Zn2NCl (Pna21): theory against experiment

Band gap
- calculated, PBE+D3: 2.16 eV
- calculated, rev-vdW-DF2: 2.16 eV
- calculated, HSE06: 3.54 eV
- calculated, r2SCAN: 2.62 eV
- calculated, r2SCAN+rVV10: 2.50 eV
- calculated, TASK: 3.45 eV
- calculated, PBE: 2.16 eV
- calculated, G0W0 with spin-orbit coupling: 4.12 eV
- calculated, an optimally tuned hybrid with spin-orbit coupling: 4.13 eV
- calculated, PBEsol: 2.09 eV
- expt.: 3.21 eV